orthorhombic Ag₂HgGeSe₄ (Pmn2₁), -1% (001) biaxial strain; N12; theoretical band-gap energy 0.00 eV
rhombohedral Ga₂AlB₂N₅ (R3m); DFT (LDA); theoretical band-gap energy 2.84 eV
tetragonal MnS (manganese sulfide) (P4₂/mnm), 2.5 GPa; DFT-r2SCAN; theoretical band-gap energy 1.70 eV
cubic intermetallic Cr₇Ni (Im-3m); TASK (remark: doubtful); theoretical band-gap energy 0.00 eV
monoclinic Sr₂Zn₂As₃ (strontium zinc arsenide) (C2/m), -1.2% (001) biaxial strain; DFT-r2SCAN; theoretical band-gap energy 0.28 eV
monoclinic MgAg₂SiTeSe₃ (Cm), Cm atomic arrangement with 50% mixed pairs; DFT-PBEsol; theoretical band-gap energy 0.00 eV
Sn2C13Si (P3m1); DFT-HSE06; theoretical band-gap energy 0.00 eV
orthorhombic intermetallic MnFe (Cmmm); DFT-r2SCAN (remark: doubtful: it relaxed to a cell whose proportions differ from the given one's by over 8%); theoretical band-gap energy 0.00 eV
orthorhombic intermetallic TaMoRuNi₅ (Pmm2); BLYP; theoretical band-gap energy 0.00 eV
rhombohedral Cr₃W₃Ge₂ (chromium tungsten germanide) (R32), in the V₃Cr₃Ge₂ lattice; DFT (LDA); theoretical band-gap energy 0.00 eV
cubic SnSe (tin selenide) (Pm-3m), in the PbSe lattice; DFT-PBEsol; theoretical band-gap energy 0.00 eV; vs measured: unstrained SnSe (orthorhombic (GeS-type, Pnma)): band gap 0.99 eV (single crystal, 20 K, x-polarised optical absorption)
rhombohedral Ca₃SeO₆ (R-3); DD-r²SCANH; theoretical band-gap energy 6.31 eV
Cu3NbSe4 (I-42m); DFT-HSE06; theoretical band-gap energy 1.01 eV; vs measured: Cu3NbSe4 (P-43m): band gap 2.14 eV (powder, optical absorption)
Cs4SrCaMg2Bi4 (C2); DFT-HSE06; theoretical band-gap energy 1.19 eV
CO2 (C2/c); optPBE-vdW; theoretical band-gap energy 6.26 eV
hexagonal ScP (scandium phosphide) (P-6m2), -3% uniaxial strain parallel to [11-20]; DFT-HSE06; theoretical band-gap energy 0.00 eV; vs measured: unstrained ScP (Fm-3m): band gap 1.1 eV (p to d gap)